Computed values

Ga2AlSb3 in Imm2, at 4.5 GPa | PBE0@PBE | calculated bandgap energy 1.89 eV
β1-NiZn in P4/mmm | MS2 | N(E) within ~0.2 eV of E_F 0.317 states/eV per atom | mean carrier speed at the Fermi energy 7.193 10⁵ m/s
PbCdTe2 in I4/mcm | r2SCAN meta-GGA | calculated direct gap E_g,dir 0.652 eV
InGaZnO4 in R3m, +1% uniaxial strain along [11-20], other dimensions held | DFT (PBE) | energy relative to the unstrained structure 0.724 meV/atom | uniaxial normal stress (compression negative) 2.249 GPa
CuIn in R-3m | PET-OMAD-S (machine-learned potential) | volume per atom 17.3 Å^3/atom
BaNiS2 in P4/nmm, +1% uniaxial strain along [001] | DFT (PBEsol) | N(E) within ~0.2 eV of E_F 0.506 states/eV per atom
TaNbO5 in Pm, +3% biaxial strain in the (001) plane, other dimensions held | HSE06@PBE | calculated bandgap energy 3.34 eV
CoAl3 in Pm-3m, +3% uniaxial strain along [111] | AM05 (remark: doubtful) | mean carrier speed at the Fermi energy 5.361 10⁵ m/s
Ni3GeSi2 in Pmm2, +2% biaxial strain in the (001) plane, other dimensions held | MACE-MPA-0 (machine-learned potential) | energy relative to the unstrained structure 9.494 meV/atom | average in-plane stress (σ_xx + σ_yy)/2 (tensile > 0) 5.976 GPa
PtNi3PbSi in P3m1 | SevenNet-l3i5 (machine-learned potential) | elastic constant C11 158.8 GPa | elastic constant C12 181.8 GPa | elastic constant C13 73.74 GPa | elastic constant C33 100.1 GPa | elastic constant C44 -7.02 GPa
LaSb2FeO6 in R3 | DFT (PBEsol) (remark: doubtful) | electron effective mass 6.67 m0
Ni2CuSn in Amm2, +3.38% shear strain between [010] and [001] | DFT (PBE) | mean nearest-neighbour distance 2.568 Å | shortest Sn–neighbor distance in the first coordination shell 2.637 Å | maximum distance from Sn to its first-shell neighbors 2.751 Å
TaNb2N3 in P-62m | optB88-vdW | N(E) within ~0.4 eV of E_F 0.193 states/eV per atom
YSc2InN4 in P2/m, +1.2% biaxial strain in the (001) plane | DFT (PBEsol) | m_h* (harmonic average over directions) 0.368 m0 | energy relative to the unstrained structure 4.378 meV/atom | average in-plane stress (σ_xx + σ_yy)/2 (tensile > 0) 4.860 GPa
GaB2N2P in Amm2 | rVV10 | E_f -0.25 eV/atom
WMoS2Se2 in R3m | GFN1-xTB (tight binding) | calculated bandgap energy 0.98 eV; vs experiment: WMoS2Se2 (alloy, P63/mmc): optical gap 1.74 eV (nanostructure, UV-Vis absorbance)